First-principles data

## BaCu4S4 in P-3m1
r²SCAN+rVV10 results
heat of formation: -0.61 eV per atom

## Sr2TmBiO6 in No. 14
r²SCANh results
ρ_calc: 7.48 g/cm^3
decomposition energy ΔEd (compound minus competing phases): -58 meV atom⁻¹

## hafnium digermanide in No. 63
DFT (r2SCAN) results
ρ_calc: 10.05 g/cm^3
decomposition energy ΔEd (compound minus competing phases): -22 meV atom⁻¹
total density of states (TDOS) at EF: 0.261 per eV per atom

## (010)-oriented Cu2ZnIn2S5 surface in No. 8
DFT (r2SCAN) results
surface energy γ: 0.55 J m⁻²

## Ho2Sc3Se6 in No. 12
r²SCAN+rVV10 results
remark: 4f moments left out
net spin moment: 0.00 Bohr magnetons per atom

## (100)-oriented Sr2Ga2TaSbO10 surface in No. 2
DFT (r2SCAN) results
surface energy γ: 1.23 J m⁻²

## magnesium germanium nitride in No. 122
an optimally tuned hybrid with spin-orbit coupling results
calculated energy gap: 4.46 eV
experiment: MgGeN2 (Pna21): band gap = 4.28 eV (film, optical transmittance)

## Y2CuS in No. 63
DFT (r2SCAN) results
volume per atom: 21.6 Å^3/atom

## NdCu3Fe4O12 in No. 204
r²SCAN+U+rVV10 results
remark: 4f levels left out
calculated lowest direct bandgap: 0.99 eV
calculated SOC-corrected band gap: 0.98 eV

## La4Al2O9 in P21/c
hybrid DFT (HSE06) results
calculated energy gap: 5.75 eV

## ordered In0.875Al0.125P in No. 216, temperature: 300
Boltzmann equation in PBEsol results
directionally averaged lattice thermal conductivity κl at room temperature from the phonon BTE with PBEsol force constants: 33.43 W/(m K)
smallest principal value of the PBEsol BTE lattice thermal conductivity tensor at room temperature: 33.43 W/(m K)
ratio of highest to lowest directional lattice thermal conductivity at room temperature from the Boltzmann transport equation with PBEsol: 1.00
mean frequency-normalised phonon broadening at room temperature from Boltzmann transport with the PBEsol functional: 0.40 %

## ScIn3S6 in R3
r²SCAN+rVV10 results
lattice thermal conductivity along the a axis at room temperature from the Boltzmann transport equation with r2SCAN: 2.83 W/(m K)
r2SCAN lattice thermal conductivity κL in the b direction at room temperature from the phonon Boltzmann equation: 2.83 W/(m K)
κph ∥ c (300 K, BTE, r2SCAN): 3.36 W/(m K)
phonon mean free path at which the normalized cumulative κL reaches 0.5 (BTE with r2SCAN, T = 300 K): 62.2 nm
Tr(κL)/3 of the isotopically pure material at room temperature (BTE, r2SCAN functional): 3.01 W/(m K)
four-phonon scattering fraction for heat-carrying modes at room temperature from the Boltzmann transport equation with r2SCAN: 6.9 %

## yttrium(III) telluride in No. 70
hybrid DFT (HSE06) results
calculated energy gap: 1.29 eV

## Li4BaPb8 in I4/mmm
DFT (r2SCAN) results
heat of formation: -0.32 eV per atom

## YGe2 in No. 63
DFT (r2SCAN) results
heat of formation: -0.66 eV per atom

## zircon-type scandium vanadate
DFT (r2SCAN) results
lattice thermal conductivity along the a axis at room temperature from the Boltzmann transport equation with r2SCAN: 3.96 W/(m K)
r2SCAN lattice thermal conductivity κL in the b direction at room temperature from the phonon Boltzmann equation: 3.96 W/(m K)
κph ∥ c (300 K, BTE, r2SCAN): 3.79 W/(m K)
phonon mean free path at which the normalized cumulative κL reaches 0.5 (BTE with r2SCAN, T = 300 K): 3.3 nm
Tr(κL)/3 of the isotopically pure material at room temperature (BTE, r2SCAN functional): 3.90 W/(m K)
four-phonon scattering fraction for heat-carrying modes at room temperature from the Boltzmann transport equation with r2SCAN: 14.6 %

## cubic potassium tantalate
hybrid DFT (HSE06) results
κL along a at room temperature (HSE06, BTE): 6.39 W/(m K)
HSE06 phonon thermal conductivity in the b direction at room temperature from Boltzmann transport theory: 6.39 W/(m K)
HSE06 κph(300 K) along the crystallographic c axis from the Peierls–Boltzmann equation: 6.39 W/(m K)
mean free path above which phonons carry half of the heat at room temperature (Boltzmann transport, HSE06): 3.3 nm
isotopically pure mean κL at room temperature (HSE06, BTE): 6.42 W/(m K)
four-phonon scattering fraction for heat-carrying phonons at room temperature (BTE, HSE06): 32.5 %
experiment: thermal conductivity = 13.1 W/(m K) (300 K), thermal conductivity = 13.4 W/(m K) (300 K, 3-omega)

## U2OsC2 in No. 139
DFT (r2SCAN) results
ρ_calc: 15.24 g/cm^3
decomposition energy ΔEd (compound minus competing phases): -51 meV atom⁻¹
cohesive energy: 7.14 eV per atom
total density of states (TDOS) at EF: 0.41 per eV per atom

## Ba8Bi4O3 in No. 5
r²SCAN+rVV10 results
bulk modulus B: 29 GPa

## TiGeO4 in No. 109, temperature: 300, grain: 20, mass of: Ge, mass: 47.9
Boltzmann equation in r²SCAN, with Ge's mass set to 47.9 results
share of κ_lat due to interband phonon tunnelling at room temperature (r2SCAN, Boltzmann equation, mass substitution on one element): 13.39 %
Γ_4ph/Γ_total of heat-carrying phonons at room temperature (r2SCAN, BTE, mass of one element changed): 11.7 %
mean free path Λ50 at which the normalized cumulative κ_lat reaches 0.5 (r²SCAN BTE, one element's mass modified, T = 300 K): 8.3 nm
κph,a (300 K, r2SCAN BTE, modified mass for one atomic species): 8.19 W/(m K)
b-axis lattice thermal conductivity at room temperature (BTE, r2SCAN) with the atomic mass of one element changed: 8.19 W/(m K)
κL along c at room temperature (r2SCAN BTE, mass of one atomic species changed): 7.67 W/(m K)

## KCuZrTe3 in No. 63
hybrid DFT (HSE06) results
remark: without spin-orbit coupling
calculated energy gap: 0.22 eV

## SrZnSe2 in P-4m2
r²SCAN+rVV10 results
net spin moment: 0.00 Bohr magnetons per atom

## VCr8 in No. 139
DFT (r2SCAN) results
net spin moment: 0.00 Bohr magnetons per atom

## (111)-oriented AgMgGaSe3 surface in No. 9
r²SCAN+rVV10 results
surface energy γ: 0.56 J m⁻²